Calculated properties

Q: What does DFT (LDA) give for CsY2TlTe4 (cesium yttrium thallium telluride) [P-6m2, No. 187]?
A: The formation energy per atom is -1.27 eV per atom.

Q: What does TPSS give for Ca5MgGe2O2 [Imm2] (remark: doubtful: it includes the strain energy of another functional's geometry)?
A: The formation energy per atom is -1.54 eV per atom.

Q: What does PET-OMAD-S (machine-learned potential) give for CaSe3 (calcium selenide) [Pc, No. 7]?
A: The formation energy per atom is -0.93 eV per atom.

Q: What does SevenNet-l3i5+D3(BJ) (machine-learned potential) give for GeSbTe3 [R-3, No. 148]?
A: The formation energy per atom is -0.10 eV per atom.

Q: What does hybrid DFT (HSE06) give for SnSi3 (tin silicide) [Imm2, No. 44]?
A: The formation energy per atom is 0.15 eV per atom.

Task: estimate the PET-OMAD-S (machine-learned potential) result for AlGa3S6 [P1].
Answer: formation energy per atom -0.78 eV per atom

Q: What does SCAN give for Pb2SeTe [Pmmn] (remark: doubtful: it includes the strain energy of another functional's geometry)?
A: The formation energy per atom is -0.45 eV per atom.

Task: estimate the MS0 result for GeSi3TiW [C2, No. 5].
Answer: formation energy per atom -0.20 eV per atom

Q: What does PET-MAD-S 1.6 (machine-learned potential) give for Nb3Ru2Cu intermetallic [P4/mmm, No. 123]?
A: The formation energy per atom is -0.11 eV per atom.

Q: What does SevenNet-l3i5 (machine-learned potential) give for GeO12Se4Si [P-1, No. 2]?
A: The formation energy per atom is -1.20 eV per atom.

Q: What does MACE-MPA-0 (machine-learned potential) give for Cd2Al2O5 (cadmium aluminum oxide) [R3m, No. 160]?
A: The formation energy per atom is -2.07 eV per atom.

Q: What does r2SCAN+SOC give for alpha-IrV [Cmmm, No. 65]?
A: The formation energy per atom is -0.60 eV per atom.

Task: estimate the BEEF-vdW result for C2SSe2Ta4Te [Cm, No. 8].
Answer: formation energy per atom -0.76 eV per atom

Task: estimate the MACE-MPA-0 (machine-learned potential) result for PtLi2In intermetallic [P4/mmm, No. 123].
Answer: formation energy per atom -0.51 eV per atom

Q: What does DFT (r2SCAN) give for TiAgZnCd intermetallic [P4mm, No. 99]?
A: The formation energy per atom is -0.09 eV per atom.

Q: What does MACE-MPA-0 (machine-learned potential) give for AuCu intermetallic [I4_1/amd, No. 141]?
A: The formation energy per atom is -0.03 eV per atom.
In the lab, AuCu (phase not stated) shows a formation enthalpy of -4.46 kcal/mol (298.15 K).

Task: estimate the DFT (LDA) result for Au3O4P [P-3m1, No. 164] (remark: doubtful: it includes the strain energy of another functional's geometry).
Answer: formation energy per atom -0.92 eV per atom

Task: estimate the DFT (PBEsol) result for Ba2Ag8ZnHg intermetallic [P-6m2, No. 187].
Answer: formation energy per atom -0.19 eV per atom

Task: estimate the PET-OMat-S (machine-learned potential) result for C5NY4Zr2 [Cm, No. 8].
Answer: formation energy per atom -0.57 eV per atom

Q: What does DFT (PBEsol) give for NaGaSe2 (sodium gallium selenide) [P-3m1, No. 164]?
A: The formation energy per atom is -0.73 eV per atom.

Task: estimate the DFT (LDA) result for LuTi2Al4 intermetallic [I4/mmm, No. 139] (remark: doubtful: it includes the strain energy of another functional's geometry).
Answer: formation energy per atom -0.41 eV per atom

Q: What does PET-OMAD-S+D3(BJ) (machine-learned potential) give for Sc2SnSe5 (scandium tin selenide) [P-1, No. 2]?
A: The formation energy per atom is -1.05 eV per atom.

Q: What does DFT (PBEsol) give for RbMoF6 (rubidium molybdenum fluoride) [R-3, No. 148]?
A: The formation energy per atom is -2.68 eV per atom.
Measurements on it find a formation enthalpy of -2099 kJ/mol (298 K, alkaline hypochlorite hydrolysis calorimetry).

Task: estimate the hybrid DFT (HSE06) result for Au2Cu intermetallic [I4/mcm, No. 140] (remark: doubtful: it includes the strain energy of another functional's geometry).
Answer: formation energy per atom 0.04 eV per atom